orthorhombic Ag2 Co1 Cu1 (Ama2, No. 40), +2% uniaxial strain parallel to [010]
functional: DFT (PBEsol)
calculated band gap Eg: 0.00 eV

orthorhombic Ag2 Bi2 S1 Se3 (Imm2, No. 44)
functional: PET-MAD-S 1.6 (machine-learned potential)
average volume per atom: 24.4 Å^3/atom

NiFe (R-3m)
functional: DFT (PBE)
average volume per atom: 11.3 Å^3/atom
expt.: NiFe (P4/mmm): volume = 11.49 Å³/atom (diffraction)

tetragonal C2 Co6 Li1 Ti1 (P4/mmm, No. 123)
functional: DFT (r2SCAN)
magnetic moment per atom: 0.58 μB per atom

cubic Si3N4
functional: vdW-DF-C09
formation energy: -1.39 eV per atom
expt.: formation enthalpy = -776 kJ/mol, or -1.149 eV/atom (powder, oxide melt drop solution calorimetry)

monoclinic Al2 N4 Zn1 Zr1 (Pm, No. 6), 6 GPa
functional: GLLB-SC
calculated direct band gap: 4.314 eV

orthorhombic Al1 Ga5 P6 (C222, No. 21), (001)-plane biaxial strain: -2.4%
functional: DFT (PBEsol)
directionally averaged hole effective mass (harmonic mean): 0.236 m_0
E_strain: 10.56 meV/atom
mean in-plane stress σ∥ (positive = tensile): -3.593 GPa

tetragonal Al2 Bi1 La1 O6 (P4/nbm, No. 125)
functional: PBE+D3
remark: doubtful: it includes the strain energy of another functional's geometry
energy difference ΔE with respect to the I-42m ordered configuration: 3.355 meV/atom

tetragonal Fe1 Nb1 O6 Sr2 (P4/mmm, No. 123)
functional: optB86b-vdW
magnetic moment per atom: 0.36 μB per atom

trigonal Cd2 Se3 Sn1 (P-3m1, No. 164)
functional: DFT (LDA)
density of states within about 0.2 eV of the Fermi energy: 0.119 states/eV per atom

cubic Hf1 O4 Si1 (F-43m, No. 216), lattice fixed to that of GeSiO4
functional: DFT (r2SCAN)
average electron effective mass: 0.65 m_0

monoclinic Br4 Pb1 Sn1 (P2/m, No. 10), +1.8% [010]/[001] shear strain
functional: rev-vdW-DF2
directionally averaged hole effective mass (harmonic mean): 0.908 m_0
E_strain: 0.363 meV/atom
shear stress: 0.187 GPa

monoclinic F7 Li1 Na1 Ni2 (C2/m, No. 12)
functional: PBE+U
average volume per atom: 12.3 Å^3/atom

orthorhombic Ge1 Mo1 O5 (Pmn21, No. 31), +3% uniaxial strain parallel to [010]
functional: DFT (PBEsol)
density of states within about 0.4 eV of the Fermi energy: 0.181 states/eV per atom
axial stress under uniaxial loading (tensile positive): 10.28 GPa

α-Ga2O3 (R-3c, No. 167), -1.2% uniaxial strain parallel to [11-20]
functional: GFN1-xTB (tight binding)
average volume per atom: 10.4 Å^3/atom
expt.: unstrained Ga2O3 (C2/m): volume = 10.44 Å³/atom (273 K, diffraction)

tetragonal As1 Mg1 Na1 (P4/nmm, No. 129), 1 GPa
functional: DFT (PBEsol)
a-axis lattice constant: 4.337 Å
c lattice constant: 7.057 Å
D_calc: 3.058 g/cm³
mean nearest-neighbour (NN) spacing: 2.753 Å
shortest Na–neighbor distance in the first coordination shell: 2.922 Å
distance from sodium to the furthest atom in its first coordination sphere: 3.606 Å
expt.: As1 Mg1 Na1 (P4/nmm) at ambient pressure: a = 4.422, c = 7.138 Å (diffraction)